Calculated properties

Zr2N2O (P1, #1) by HSE06@PBE -> computed band gap 3.27 eV
AgInMo2O8 (I-4, #82), P = 20 GPa by GGA-PBE -> CBM effective mass 0.80 m_0
rutile TiO2 by GFN1-xTB (tight binding) -> wavenumber of the lowest-lying optical phonon at the Brillouin zone centre (negative if imaginary) -176.1 1/cm
HfNbO4 (P-4m2) by r²SCAN (remark: doubtful: it includes the strain energy of another functional's geometry) -> formation energy -3.23 eV atom⁻¹
cuprite-type Ag2O, uniaxially strained by +1.6% along [110] by PET-OMat-S (machine-learned potential) -> wavenumber of the lowest-lying optical phonon at the Brillouin zone centre (negative if imaginary) 38.97 1/cm
GaAlS3 (Cc, #9) by r²SCAN -> cell volume per atom 21.9 Å^3/atom
BaSrTi2O6 (Pm, #6), uniaxial [100] strain of +3%, laterally clamped by revTPSS (remark: doubtful) -> directional harmonic mean hole mass ⟨1/m_h*⟩⁻¹ 1.248 m_0
triclinic CuWO4 by TPSS -> maximum local spin moment 0.639 μ_B [measured: ordered moment = 0.67 μB (triclinic cuproscheelite, for Cu)]
kappa-carbide Co3AlC, same cell size and shape as Co3ZnC by SevenNet-0 (machine-learned potential) -> speed of sound (longitudinal, polycrystalline) 6.768 km s⁻¹, transverse wave speed c_T in a polycrystalline solid 3.361 km s⁻¹, Debye temperature from elastic constants 513.6 K
AlB3N4 (Pm, #6), uniaxially strained by -2% along [100] by GW (G0W0@PBEsol) -> computed band gap 4.25 eV
SrPbZr2O6 (I-42m), +2% uniaxial strain along [100] by GGA-PBEsol (remark: doubtful) -> directional harmonic mean hole mass ⟨1/m_h*⟩⁻¹ 1.642 m_0
CuSbCl2I2 (P3m1, #156), P = 1 GPa by PBE+D3(BJ) -> density of states within about 0.2 eV of the Fermi energy 0.630 states/eV per atom
TiNb2N3 (C2/m, #12), C2/m ordering by PET-MAD-S 1.6 (machine-learned potential) -> cell volume per atom 10.3 Å^3/atom
K3Re2OBr10 (I4/mmm, #139), uniaxially strained by -2% along [001] by GGA-PBE -> maximum local spin moment 0.975 μ_B
NaCl-type LaN, +2% biaxial strain parallel to (001) by PBEsol+SOC -> strain-induced change in total energy 9.686 meV atom⁻¹, ⟨σ_∥⟩ (tension positive) 4.307 GPa
CuGaO2 (P3m1, #156) by MACE-MPA-0 (machine-learned potential) -> formation energy -1.16 eV atom⁻¹
FeCoB2 (Pmn2_1, #31), +0.75% biaxial strain parallel to (010) by GGA-PBEsol -> computed band gap 0.00 eV
L12 NbZn3 (Pm-3m, #221) by PET-OMat-S (machine-learned potential) -> cell volume per atom 15.3 Å^3/atom [measured: volume = 15.22 Å³/atom (diffraction)]
In2GaAlS6 (P-6m2) by PBE+D3(BJ)-ATM -> formation energy -0.73 eV atom⁻¹
Mg3Zn5S8 (Pm, #6), biaxially strained by +2% in the (100) plane, cell otherwise fixed by LDA -> directional harmonic mean hole mass ⟨1/m_h*⟩⁻¹ 0.500 m_0, strain-induced change in total energy 7.690 meV atom⁻¹, ⟨σ_∥⟩ (tension positive) 3.166 GPa
NbWMo (P3m1, #156), biaxially strained by -3% in the (0001) plane, cell otherwise fixed by GGA-PBEsol -> mean nearest-neighbour distance 2.670 angstrom, min. Mo–1NN distance 2.670 angstrom, distance from molybdenum to the furthest atom in its first coordination sphere 2.761 angstrom
ScPb2BiS6 (Fm-3m, #225) by PET-MAD-S 1.6 (machine-learned potential) -> wavenumber of the lowest-lying optical phonon at the Brillouin zone centre (negative if imaginary) -167.4 1/cm
In4PN3 (P-43m, #215) by GFN1-xTB (tight binding) -> bulk modulus 73 GPa
CO2 (C222_1, #20) by GGA-PBE -> cell volume per atom 8.1 Å^3/atom [measured: CO2 (Pa-3): volume = 14.82 Å³/atom (150 K, diffraction)]